Simulation summary

At the EAM (force field) level, Mo6PtAl (P-4m2, tetragonal) shows a bulk modulus of 231 GPa.
According to r2SCAN, Be3HgO4 (I-42m, tetragonal) has a volume of 9.0 Å³ per atom.
At the r2SCAN level, Mo3AlC2 (P63/mmc, hexagonal) (+2.4% biaxial strain in the (0001) plane, other dimensions held) shows a density of states within about 0.4 eV of the Fermi level of 0.722 states/eV per atom, an energy relative to the unstrained cell of 22.11 meV/atom and a mean in-plane stress, positive in tension of 10.99 GPa.
As measured, Mo3Pt (Pm-3n) has a volume of 15.50 Å³/atom (diffraction). According to SevenNet-l3i5 (machine-learned potential), Cr3Si-type Mo3Pt has a volume of 15.8 Å³ per atom.
According to HSE06, MgScYO4 (Aem2, orthorhombic) has a computed smallest direct gap of 5.261 eV.
According to r2SCAN, Cu3Au-type Ag3Au has a volume of 17.3 Å³ per atom.
When Mg0.5Zn0.5O (alloy) is measured, the band gap is 4.5 eV (film). According to PBE0@PBE, MgZnO2 (P3m1) (-1% biaxial strain in the (10-10) plane) has a computed band gap of 4.96 eV.
At the PBEsol level, MnCoSeTe (P3m1, trigonal) (+1.5% uniaxial strain along [0001]) shows a magnetic moment of 0.76 μB per atom.
At the PW91 level, Ta2W3 (Fmmm) (-1.2% biaxial strain in the (010) plane) shows a density of states within about 0.2 eV of the Fermi level of 0.510 states/eV per atom.
At the PBE level, a free-standing 2D crystal of ScGe2SbS5 (+1% uniaxial strain along a shortest lattice vector) (remark: doubtful) shows an ionization energy of 6.44 eV.
According to PBEsol, Zr2AsO (R-3m, rhombohedral) (at 7.5 GPa) has a lattice constant a of 3.449 Å, a lattice constant c of 17.42 Å, a density of 7.588 g/cm³, a mean distance to the nearest neighbour of 2.382 Å and a mean distance from the As site to its 6 nearest neighbours of 2.674 Å.
At the PBEsol level, zirconium nitride fluoride (ZrNF) (F-43m, cubic) (remark: doubtful) shows an elastic constant C11 of 438.6 GPa.
At the PBE level, TaNbP2O10 (Pm) (remark: doubtful) shows a hole mass (harmonic mean over directions) of 2.567 m_e.
At the r2SCAN level, Ni5Mg4Ga (P4/m, tetragonal) shows a computed band gap of 0.00 eV.
According to PET-OMAD-S (machine-learned potential), GeSi3C3Sn (Pmm2) has a volume of 13.6 Å³ per atom.
At the PBEsol level, ordered Cd0.5Hg0.5Se (R3m, rhombohedral) shows a volume of 28.6 Å³ per atom.
According to PBEsol, manganese dioxide (MnO2) (Fd-3m, cubic) (-2.25% biaxial strain in the (001) plane, other dimensions held) has a magnetic moment of 1.00 μB per atom.
According to PBEsol, Pt4GeSi3 (R3m) has a volume of 15.1 Å³ per atom.
At the r2SCAN level, delta-tantalum nitride (Fm-3m, cubic) (remark: without LO-TO splitting) shows a highest zone-center phonon of 376 cm⁻¹.
According to PBEsol, orthorhombic magnesium germanium nitride (Pna21, orthorhombic) (+2% uniaxial strain along [010]) has a volume of 11.8 Å³ per atom.
According to HSE03, Al3NAsSb (P3m1) has a computed band gap of 0.00 eV.
As measured, BeO (P63mc) has a shear modulus of 162 GPa (bromellite, isotropic average), a Young's modulus of 310 GPa (ceramic), a C11 of 460.6 GPa (wurtzite, single crystal, 298 K, adiabatic), a C12 of 126.5 GPa (wurtzite, 298 K, ultrasonic) and a C13 of 88 GPa (bromellite). At the PBE level, wurtzite BeO (P63mc) shows a shear modulus (Hill average) of 153.7 GPa, a Young's modulus (Hill average) of 370.3 GPa, an elastic constant C11 of 427.5 GPa, an elastic constant C12 of 117.0 GPa and an elastic constant C13 of 82.76 GPa.
At the rigid-ion Morse (force field) level, CuScSn2O6 (R3) shows a volume of 11.6 Å³ per atom.
At the Stillinger-Weber (force field) level, Zn8Se7Te (R3m) shows a lowest optical phonon at the zone centre (negative if imaginary) of 25.83 cm⁻¹.
According to PBEsol, hcp Re (P63/mmc) has a lowest optical phonon at the zone centre (negative if imaginary) of 105.7 cm⁻¹.
According to PET-OMat-S (machine-learned potential), ZrPtSi2 (Pmn21, orthorhombic) (+2.4% biaxial strain in the (010) plane) has a volume of 16.3 Å³ per atom.
According to HSE06, ordered Sn0.25Si0.75 (P-4m2, tetragonal) (+1% biaxial strain in the (110) plane) has a computed smallest direct gap of 1.054 eV.
According to HSE06@PBE, HfZrSi2O8 (I-4m2, tetragonal) (-4.5% biaxial strain in the (001) plane, other dimensions held) has a computed smallest direct gap of 7.946 eV.
At the PBE level, ordered Na0.5Li0.5C (C2/c, monoclinic) (+0.75% biaxial strain in the (001) plane) shows a lattice constant a of 6.489 Å, a lattice constant b of 6.242 Å, a lattice constant c of 6.077 Å, a density of 1.475 g/cm³, a mean distance to the nearest neighbour of 1.825 Å and a shortest distance from Li to its first shell of neighbours of 2.210 Å.
According to LDA, ScInN2 (R-3m) (-3.6% biaxial strain in the (0001) plane) has an energy relative to the unstrained cell of 47.26 meV/atom and a mean in-plane stress, positive in tension of -18.97 GPa.
At the r2SCAN level, HfTi5N6 (P-1) shows a computed band gap of 0.00 eV.
In experiments on unstrained TiO2 (anatase, I41/amd), the smallest direct gap is 3.98 eV (experiment quoted from earlier work). At the HSE06 level, titanium dioxide (TiO2) (Pnma, orthorhombic) (+2.25% shear strain between [100] and [001]) shows a computed smallest direct gap of 4.940 eV.